First-principles data

monoclinic MgAg$_2$SiSe$_3$S (Pc), temperature: 300 by Boltzmann equation in the hybrid HSE06 -> average lattice thermal conductivity at 300 K (HSE06) 0.641 W/m-K, HSE06 Boltzmann-transport lattice thermal conductivity κ$_l$ along the poorest-conducting direction at 300 K 0.58 W/m-K, lattice thermal conductivity anisotropy ratio κ$_{max}$/κ$_{min}$ at 300 K (BTE, HSE06) 1.27, average phonon linewidth-to-frequency ratio at 300 K from the Boltzmann transport equation with HSE06 5.68 %, wave-like tunneling fraction of κ$_L$ at 300 K from the Boltzmann transport equation with HSE06 21.49 %
tetragonal BeZn$_3$Te$_4$ (I-42m), temperature: 300 by Boltzmann equation in the hybrid HSE06 -> average lattice thermal conductivity at 300 K (HSE06) 14.14 W/m-K, HSE06 Boltzmann-transport lattice thermal conductivity κ$_l$ along the poorest-conducting direction at 300 K 13.32 W/m-K, lattice thermal conductivity anisotropy ratio κ$_{max}$/κ$_{min}$ at 300 K (BTE, HSE06) 1.09, average phonon linewidth-to-frequency ratio at 300 K from the Boltzmann transport equation with HSE06 0.66 %, wave-like tunneling fraction of κ$_L$ at 300 K from the Boltzmann transport equation with HSE06 0.68 %
cubic AuLa$_4$Te$_3$ (Pm-3m), temperature: 300 by Boltzmann equation in the hybrid HSE06 (remark: without scattering by electrons; metallic, and in good metals electrons carry most of the heat; the lattice part leaves out scattering by electrons, so may be too high) -> average lattice thermal conductivity at 300 K (HSE06) 7.89 W/m-K, HSE06 Boltzmann-transport lattice thermal conductivity κ$_l$ along the poorest-conducting direction at 300 K 7.89 W/m-K, lattice thermal conductivity anisotropy ratio κ$_{max}$/κ$_{min}$ at 300 K (BTE, HSE06) 1.00
hexagonal SnLiP (P6$_3$mc), temperature: 300 by Boltzmann equation in the hybrid HSE06 -> average lattice thermal conductivity at 300 K (HSE06) 7.21 W/m-K, HSE06 Boltzmann-transport lattice thermal conductivity κ$_l$ along the poorest-conducting direction at 300 K 3.59 W/m-K, lattice thermal conductivity anisotropy ratio κ$_{max}$/κ$_{min}$ at 300 K (BTE, HSE06) 2.51, average phonon linewidth-to-frequency ratio at 300 K from the Boltzmann transport equation with HSE06 2.79 %, wave-like tunneling fraction of κ$_L$ at 300 K from the Boltzmann transport equation with HSE06 1.65 %
ilmenite-type NbNaO$_3$ (R-3), temperature: 300 by Boltzmann equation in the hybrid HSE06 -> average lattice thermal conductivity at 300 K (HSE06) 4.76 W/m-K, HSE06 Boltzmann-transport lattice thermal conductivity κ$_l$ along the poorest-conducting direction at 300 K 2.57 W/m-K, lattice thermal conductivity anisotropy ratio κ$_{max}$/κ$_{min}$ at 300 K (BTE, HSE06) 2.27, average phonon linewidth-to-frequency ratio at 300 K from the Boltzmann transport equation with HSE06 2.72 %, wave-like tunneling fraction of κ$_L$ at 300 K from the Boltzmann transport equation with HSE06 7.79 %
PtVO4 (Cmmm), temperature: 300 by Boltzmann equation in the hybrid HSE06 (remark: without scattering by spins) -> average lattice thermal conductivity at 300 K (HSE06) 48.07 W/m-K, HSE06 Boltzmann-transport lattice thermal conductivity κ$_l$ along the poorest-conducting direction at 300 K 31.83 W/m-K, lattice thermal conductivity anisotropy ratio κ$_{max}$/κ$_{min}$ at 300 K (BTE, HSE06) 2.42
bixbyite Sc$_2$O$_3$, temperature: 300 by Boltzmann equation in the hybrid HSE06 -> average lattice thermal conductivity at 300 K (HSE06) 14.2 W/m-K, HSE06 Boltzmann-transport lattice thermal conductivity κ$_l$ along the poorest-conducting direction at 300 K 14.20 W/m-K, lattice thermal conductivity anisotropy ratio κ$_{max}$/κ$_{min}$ at 300 K (BTE, HSE06) 1.00, average phonon linewidth-to-frequency ratio at 300 K from the Boltzmann transport equation with HSE06 1.20 %, wave-like tunneling fraction of κ$_L$ at 300 K from the Boltzmann transport equation with HSE06 8.62 %; vs experiment: thermal conductivity = 17 W/(m K) (polycrystal, 300 K)
orthorhombic GaZnAgTe$_3$ (C222$_1$), temperature: 300 by Boltzmann equation in the hybrid HSE06 -> average lattice thermal conductivity at 300 K (HSE06) 3.2 W/m-K, HSE06 Boltzmann-transport lattice thermal conductivity κ$_l$ along the poorest-conducting direction at 300 K 2.91 W/m-K, lattice thermal conductivity anisotropy ratio κ$_{max}$/κ$_{min}$ at 300 K (BTE, HSE06) 1.19, average phonon linewidth-to-frequency ratio at 300 K from the Boltzmann transport equation with HSE06 1.76 %, wave-like tunneling fraction of κ$_L$ at 300 K from the Boltzmann transport equation with HSE06 3.45 %
zinc-blende HgTe, temperature: 300 by Boltzmann equation in the hybrid HSE06 (remark: without scattering by electrons) -> average lattice thermal conductivity at 300 K (HSE06) 2.47 W/m-K, HSE06 Boltzmann-transport lattice thermal conductivity κ$_l$ along the poorest-conducting direction at 300 K 2.47 W/m-K, lattice thermal conductivity anisotropy ratio κ$_{max}$/κ$_{min}$ at 300 K (BTE, HSE06) 1.00; vs experiment: thermal conductivity = 0.02 W/(cm K)
orthorhombic BeZn$_2$MgO$_4$ (Pmn2$_1$), temperature: 300 by Boltzmann equation in the hybrid HSE06 -> average lattice thermal conductivity at 300 K (HSE06) 22.18 W/m-K, HSE06 Boltzmann-transport lattice thermal conductivity κ$_l$ along the poorest-conducting direction at 300 K 19.27 W/m-K, lattice thermal conductivity anisotropy ratio κ$_{max}$/κ$_{min}$ at 300 K (BTE, HSE06) 1.25, average phonon linewidth-to-frequency ratio at 300 K from the Boltzmann transport equation with HSE06 0.80 %, wave-like tunneling fraction of κ$_L$ at 300 K from the Boltzmann transport equation with HSE06 1.00 %